HSE06@PBE gives Cd1 Te4 Zn3 (space group Amm2, orthorhombic) (uniaxial strain ∥ [001]: +0.8%) a calculated lowest direct band-gap energy E_dir of 1.603 eV.
DFT (LDA) gives Ba2BiTaO6 (space group R-3) (+2% biaxial strain in the (0001) plane) a calculated lowest direct band-gap energy E_dir of 2.444 eV. When Ba2BiTaO6 (R-3) is measured, the band gap is 3.2 eV (film, 40 nm, optical absorption).
DFT-r2SCAN gives Al5 In1 N6 (space group P3m1, trigonal) (in the InGa5N6 lattice) a calculated lowest direct band-gap energy E_dir of 1.668 eV.
PBE+D3(BJ) predicts that Mo1 S1 Se1 (space group P-6m2, hexagonal) has a calculated lowest direct band-gap energy E_dir of 0.862 eV.
GW (G₀W₀@LDA) gives rock-salt lead monoselenide (under biaxial strain of +2% in the (001) plane, other dimensions fixed) a calculated lowest direct band-gap energy E_dir of 0.596 eV. Experiment gives unstrained PbSe (rocksalt, Fm-3m) a smallest direct gap of 0.29 eV (300 K).
DFT-PBE predicts that Al1 Ge2 O6 Ta1 (space group Fm-3m, cubic) has a calculated lowest direct band-gap energy E_dir of 2.073 eV.
PW91 gives wurtzite magnesium monoxide (space group P6_3mc, hexagonal) (at p = 6 GPa) a calculated lowest direct band-gap energy E_dir of 3.559 eV. Experiment gives MgO (Fm-3m) at ambient pressure a band gap of 7.8 eV.
DFT (LDA) gives BaSrHfSnO6 (space group Pmmm) (+1.6% uniaxial strain along [010], other dimensions held) a calculated lowest direct band-gap energy E_dir of 3.155 eV.
DFT-HSE06 predicts that WO3 (space group Pm-3m) (-2% biaxial strain in the (001) plane) has a calculated lowest direct band-gap energy E_dir of 2.702 eV. When unstrained WO3 (P21/c) is measured, the smallest direct gap is 3.5 eV (direct optical gap, photoelectrochemical).
DFT-r2SCAN gives yttrium orthotantalate (space group I-4m2, tetragonal) ((001) biaxial strain, ε = +1.6%) a calculated lowest direct band-gap energy E_dir of 3.429 eV. In the lab, unstrained YTaO4 (C2/c) shows a band gap of 5.0 eV (transmittance).
HSE06@PBE gives lithium calcium hexafluoroaluminate (LiCAF) a calculated lowest direct band-gap energy E_dir of 10.21 eV. Experiment gives it a band gap of 12.65 eV (single crystal, synchrotron VUV reflection and luminescence excitation spectra).
revTPSS predicts that Ge3 Hf3 N8 (space group R3, rhombohedral) has a calculated lowest direct band-gap energy E_dir of 1.456 eV.
HSEsol gives O6 Si2 Ti1 (space group C222, orthorhombic) a calculated lowest direct band-gap energy E_dir of 6.013 eV.
GLLB-SC gives tin(IV) oxide (space group P3_221, trigonal) a calculated lowest direct band-gap energy E_dir of 4.122 eV. Experiment gives SnO2 (tetragonal, P42/mnm) a band gap of 3.6 eV.
r²SCAN+rVV10 predicts that HfZrO4 (space group R-3m) has a calculated lowest direct band-gap energy E_dir of 4.183 eV.
DFT-PBE gives NbCoSn (space group F-43m) (-0.75% biaxial strain in the (001) plane) a calculated lowest direct band-gap energy E_dir of 1.270 eV.